PBEsol run on MgScAu4Zn2 (R-3m), R-3m order with 50% unlike pairs finished: average volume per atom = 17 Å^3/atom
PBEsol run on SrCuInS3 (Cmcm), -1.5% uniaxial strain along [001] finished: average volume per atom = 20 Å^3/atom
vdW-DF-cx run on LiGaTe2 (lithium gallium ditelluride) (I4/mcm, #140) finished: average volume per atom = 26 Å^3/atom
PBEsol run on Pb3Ti5 (P6_3/mcm, #193), +1.2% strain applied along the [0001] axis finished: average volume per atom = 20 Å^3/atom
HSE06 run on VGeO4 (I-4, #82) finished: average volume per atom = 18 Å^3/atom
rVV10 run on thiourea (CH4N2S) phase VI (Pnma), at 2 GPa finished: average volume per atom = 9 Å^3/atom
SOGGA run on Sn3AlAg2Ca2 (Cm, #8), pressure: 0.5 GPa finished: average volume per atom = 23 Å^3/atom
PBEsol run on YPo (Fm-3m) finished: average volume per atom = 31 Å^3/atom [measured: volume 30.53 Å³/atom (diffraction)]
PET-OMAD-S (machine-learned potential) run on AlIn2P3 (C2/m, #12) finished: average volume per atom = 19 Å^3/atom
PBEsol run on CuScBaTe2Se (Cmc2_1, #36) finished: average volume per atom = 27 Å^3/atom
r²SCAN run on Hf3Co2Pd2Si5 (Pmm2) finished: average volume per atom = 16 Å^3/atom
HSE06 run on GaPd2Mg (Fm-3m, #225) finished: average volume per atom = 15 Å^3/atom
r²SCAN run on MgLi2GeTe4 (I-4, #82) finished: average volume per atom = 31 Å^3/atom
MACE-MPA-0 (machine-learned potential) run on Al3SiCP2N (Pm), Pm order with 62% unlike pairs finished: average volume per atom = 15 Å^3/atom
PET-MAD-S 1.6 (machine-learned potential) run on Ti6SiC2 (P-6, #174) finished: average volume per atom = 13 Å^3/atom
MACE-MPA-0 (machine-learned potential) run on La2Co2O5 (Pbam) (remark: doubtful: it relaxed to a cell whose proportions differ from the given one's by over 8%) finished: average volume per atom = 13 Å^3/atom
PBEsol run on AuFe4Mo (F-43m, #216), (001) biaxial strain, ε = +1% (remark: doubtful) finished: average volume per atom = 12 Å^3/atom
vdW-DF2 run on SnGa2Te (I-42d, #122), -1.5% strain applied along the [100] axis finished: average volume per atom = 35 Å^3/atom
PET-MAD-S 1.6 (machine-learned potential) run on Hg3Mg3S2Te4 (P3m1, #156) finished: average volume per atom = 31 Å^3/atom
SevenNet-l3i5 (machine-learned potential) run on Hf5Se4 (I4/m, #87) finished: average volume per atom = 22 Å^3/atom
HSE06 run on BeCN2 (I-42d, #122), (001) biaxial strain, ε = +1.5% finished: average volume per atom = 10 Å^3/atom
r²SCAN run on Ba6SiGeO2 (I-42m, #121), -1.5% strain applied along the [110] axis finished: average volume per atom = 31 Å^3/atom
PBEsol run on Zn6SSeTe4 (P3m1, #156) finished: average volume per atom = 26 Å^3/atom
r2SCAN+rVV10 run on InScTe2 (R-3m, #166) finished: average volume per atom = 30 Å^3/atom
rVV10 run on RhTa2Te6 (C2/m, #12) finished: average volume per atom = 28 Å^3/atom
PET-OMat-S (machine-learned potential) run on AlCu4Ag2 (R3m, #160) finished: average volume per atom = 14 Å^3/atom
HSE06 run on BiLi2TlCl6 (R-3, #148), pressure: 0.5 GPa finished: average volume per atom = 29 Å^3/atom
r²SCAN run on Hg3Zn4Se3Te4 (R3m, #160) finished: average volume per atom = 29 Å^3/atom
MACE-MPA-0 (machine-learned potential) run on MoRb2OCl5 (I4mm, #107) (remark: doubtful: it relaxed to a cell whose proportions differ from the given one's by over 8%) finished: average volume per atom = 29 Å^3/atom
LDA run on Cu4IrTi (F-43m, #216), (001) biaxial strain, ε = +1.2% finished: average volume per atom = 12 Å^3/atom
HSE06 run on Cu7Ni2 (P-31m, #162) finished: average volume per atom = 12 Å^3/atom
r²SCAN run on AlAu3Pd3Ni (C2/c, #15) finished: average volume per atom = 15 Å^3/atom